Calculated properties

compound, space group, system, experiment, theory, remark, result
rutile VO₂, P4₂/mnm, "+2.4% [001] uniaxial strain, lateral dimensions fixed", -, PBE, -, DOS near E_F (about ±0.2 eV) 0.520 states/eV per atom; spin polarization near E_F 99.83 %; largest atomic spin magnetic moment 1.196 μ_B
cubic Zn₃Sb₂, Pn3̄m, -, -, PBE+rVV10L, doubtful, DOS near E_F (about ±0.2 eV) 0.258 states/eV per atom
orthorhombic WMo₃, Immm, -, -, PBE, -, DOS near E_F (about ±0.2 eV) 0.577 states/eV per atom; average v_F 7.291 10⁵ m/s
rock-salt YSe, -, -, -, PBEsol, -, DOS near E_F (about ±0.2 eV) 0.482 states/eV per atom; average v_F 8.736 10⁵ m/s
L11 NiCu, -, -, -, PBEsol, doubtful, DOS near E_F (about ±0.2 eV) 0.813 states/eV per atom
monoclinic Ag₃Cu₃Sn₂, Pm, -, -, PBE, -, DOS near E_F (about ±0.2 eV) 0.254 states/eV per atom
hexagonal PtSb, P6₃/mmc, lattice fixed to that of NiSb, -, AM05, -, DOS near E_F (about ±0.2 eV) 0.325 states/eV per atom; average v_F 8.577 10⁵ m/s
Mn2AlB2 MAB phase, Cmmm, -, "ordered moment = 0.71 μB (for Mn, 1.6 K, neutron powder diffraction)", PBEsol, -, DOS near E_F (about ±0.2 eV) 0.532 states/eV per atom; spin polarization near E_F 21.17 %; largest atomic spin magnetic moment 0.343 μ_B
CoPd3Ni2Si3, I-4m2, -, -, PBEsol, -, DOS near E_F (about ±0.2 eV) 0.661 states/eV per atom
tetragonal Cu₂NI, P4̄m2, -, -, PBEsol, -, DOS near E_F (about ±0.2 eV) 0.704 states/eV per atom; average v_F 3.122 10⁵ m/s
orthorhombic WMoRu₅Ir, Amm2, +1.2% [100]/[001] shear strain, -, LDA, -, DOS near E_F (about ±0.2 eV) 0.861 states/eV per atom; strain energy 1.268 meV atom⁻¹; shear stress 2.431 GPa
trigonal CuGaO₂, P3m1, -, -, r2SCAN, -, DOS near E_F (about ±0.2 eV) 0.330 states/eV per atom; average v_F 1.742 10⁵ m/s; spin polarization near E_F -58.78 %; largest atomic spin magnetic moment 0.185 μ_B
monoclinic HfZrSe₂Te₂, P2/m, -, -, r2SCAN+D3(BJ), -, DOS near E_F (about ±0.2 eV) 0.082 states/eV per atom
monoclinic Co₃Pt₂, C2/m, -, -, LDA (VWN), -, DOS near E_F (about ±0.2 eV) 1.038 states/eV per atom; spin polarization near E_F -54.54 %; largest atomic spin magnetic moment 1.741 μ_B
orthorhombic Sc₃W₃Sb₂, Amm2, P = 2 GPa, -, optB88-vdW, -, DOS near E_F (about ±0.2 eV) 0.848 states/eV per atom
monoclinic VSnS₄, C2/m, uniaxial [001] strain of +1.6%, -, LDA, -, "DOS near E_F (about ±0.2 eV) 0.570 states/eV per atom; largest atomic spin magnetic moment 0.000 μ_B; spin polarization near E_F 23.31 %; strain energy 2.004 meV atom⁻¹; σ (uniaxial, tension positive) 2.054 GPa"